Computed values

Q: What does rigid-ion Morse (force field) give for MgZnO₂ in R3̄m, #166 (remark: without LO-TO splitting)?
A: The ω_max(Γ) is 708 1/cm.

Q: What does PBEsol give for InCuNiSn in F4̄3m, #216?
A: The calculated density is 8.684 g/cc, the mean NN distance is 2.806 Å, the cell parameter a is 6.480 Å and the ⟨d⟩ from the In site to its 8 NNs is 2.806 Å.

Task: estimate the PET-OMat-S (machine-learned potential) result for Zr₃Ta₃Sn₄ in Amm2, #38.
Answer: polycrystalline shear modulus in the Voigt-Reuss-Hill approximation 44.86 GPa and Hill Young's modulus E_H 120.4 GPa

Q: What does RPBE give for KFe₂S₆ in Fd3̄m, #227 (at a pressure of 8 GPa) (remark: not the ground state)?
A: The total magnetic moment per atom is 0.3 μB/atom.

Q: What does PBE give for Ca₃PbF₈ in Cmmm, #65 (+1.5% biaxial strain parallel to (001))?
A: The E_strain is 1.826 meV per atom and the mean biaxial stress (tension positive) is 1.599 GPa.

Q: What does SevenNet-0+D3(BJ) (machine-learned potential) give for GaAlAs₂ in P3m1, #156 (ε_biax = +2% in the (0001) plane, all other strains zero) (remark: without LO-TO splitting)?
A: The ω_max(Γ) is 293 1/cm.

Q: What does PBE give for LiGaS₂ in P3m1, #156 (remark: doubtful)?
A: The direction-averaged hole mass m_h (harmonic mean) is 0.897 mₑ.

Q: What does PET-OMat-S (machine-learned potential) give for body-centered cubic Li (initial symmetry I4̄3d)?
A: The mean atomic volume is 20 Å^3/atom.
Measurements on it find a volume of 21.61 Å³/atom (293 K, diffraction).

Q: What does GW (G₀W₀@PBE) give for In₄S₅Se in C2, #5 (remark: doubtful: the step to a band edge, which was taken from another method's bands, may not hold here)?
A: The theoretical minimum direct band gap is 0.538 eV.

Task: estimate the PET-MAD-S 1.6 (machine-learned potential) result for SnS₂ in Fd3̄m, #227 (-1% [110] uniaxial strain).
Answer: mean atomic volume 23 Å^3/atom

Q: What does LDA give for Pb₂ZrTiO₆ in Amm2, #38?
A: The longest Zr–neighbour distance in the first coordination sphere is 2.278 Å.

Q: What does PBE give for FeCo5Pt6 in Cmmm (+1.5% biaxial strain in the (001) plane)?
A: The average DOS within approximately ±0.4 eV of the Fermi level is 1.136 states/eV per atom, the spin polarisation of the electronic states near the Fermi level is -59.88 %, the maximum local spin moment is 3.005 Bohr magnetons, the E_strain is 7.661 meV per atom and the mean biaxial stress (tension positive) is 6.114 GPa.

Q: What does PET-MAD-S 1.6 (machine-learned potential) give for La₃Sn in Pm3̄m, #221?
A: The compression modulus is 44 GPa.

Task: estimate the r²SCAN result for Pt₂SSe₃ in P3m1, #156 (uniaxially strained by +2.4% along [112̄0], zero transverse strain) (remark: doubtful).
Answer: average DOS within approximately ±0.2 eV of the Fermi level 0.156 states/eV per atom

Q: What does rSCAN give for TiZr₂Ta₅Si₄ in Cmm2, #35 (uniaxially strained by -3% along [010], zero transverse strain)?
A: The average DOS within approximately ±0.4 eV of the Fermi level is 0.542 states/eV per atom.

Q: What does PBE give for TiH₂ in I4/mmm, #139 (with the lattice vectors of ZrH₂)?
A: The average DOS within approximately ±0.2 eV of the Fermi level is 0.437 states/eV per atom, the mean Fermi speed is 2.216 10⁵ m/s, the direction-averaged Drude plasma frequency is 2.592 eV, the ω_p (basal plane) is 2.523 eV, the c-axis unscreened plasma energy is 2.726 eV and the (ρλ)_avg over directions is 20.76 10⁻¹⁶ Ω m².

Task: estimate the PBE+D3(BJ) result for NbW₃S₄Se₄ in Pm, #6 (remark: doubtful).
Answer: average DOS within approximately ±0.4 eV of the Fermi level 0.246 states/eV per atom

Task: estimate the PET-OMat-S (machine-learned potential) result for InGaN₂ in R3̄m, #166.
Answer: E_f 0.2 eV/atom

Task: estimate the PBE+D3(BJ) result for a nanosheet of Sb₂Se₃.
Answer: ionization energy 5.4 eV

Task: estimate the PBE result for Ga₄AsSb₃ in P4̄m2, #115.
Answer: mean atomic volume 28 Å^3/atom

Q: What does PBEsol give for HfZrO₄ in P4̄m2, #115 (+4.5% biaxial strain parallel to (001))?
A: The lowest ω_opt(Γ) (< 0 if imaginary) is -96.01 1/cm and the mean clamped-ion dielectric constant is 5.461.

Task: estimate the PW91 result for Sc₂NbVAl₄Sb₄ in C222, #21.
Answer: average DOS within approximately ±0.4 eV of the Fermi level 0.547 states/eV per atom

Task: estimate the B3LYP result for LuH3O3 in P63.
Answer: theoretical bandgap 6.1 eV

Task: estimate the PBE result for NbMoIr₃Co₃ in Pm, #6.
Answer: average DOS within approximately ±0.2 eV of the Fermi level 0.721 states/eV per atom, spin polarisation of the electronic states near the Fermi level 13.15 % and maximum local spin moment 0.662 Bohr magnetons

Task: estimate the PBE+D3(BJ) result for B₂NP in P6̄m2, #187 (at a pressure of 3 GPa).
Answer: volumetric strain -8.412 %

Q: What does PBEsol give for a nanosheet of ZrSeTe (ε_yy = +2%, other strain components zero, y in-plane and ⊥ shortest lattice vector)?
A: The average DOS within approximately ±0.2 eV of the Fermi level is 0.238 states/eV per atom, the E_strain is 1.677 meV per atom and the uniaxial stress (tension positive) is 0.951 N/m.

Q: What does SevenNet-l3i5 (machine-learned potential) give for SiO₂ in Fddd, #70 (+0.5% [100] uniaxial strain)?
A: The mean atomic volume is 14 Å^3/atom.
Measurements on unstrained SiO2 (P3221) find a volume of 12.55 Å³/atom (diffraction).

Q: What does revTPSS give for SrInBi in P63/mmc (on the lattice of SrAgBi)?
A: The average DOS within approximately ±0.2 eV of the Fermi level is 0.576 states/eV per atom.

Task: estimate the PBE result for Ga₃AlO₆ in Cm, #8 (+0.5% biaxial strain parallel to (100)) (remark: doubtful).
Answer: direction-averaged hole mass m_h (harmonic mean) 3.485 mₑ

Q: What does PBEsol give for Cs₂LiSbBr₆ in Amm2, #38 (+0.75% shear, axes [001] and [100])?
A: The theoretical minimum direct band gap is 0.422 eV.

Task: estimate the PBE result for AgPd₂Ge in Fm3̄m, #225.
Answer: average DOS within approximately ±0.2 eV of the Fermi level 0.484 states/eV per atom and mean Fermi speed 7.075 10⁵ m/s

Q: What does LDA give for LaVS₄ in P2/m, #10?
A: The theoretical bandgap is 0.0 eV.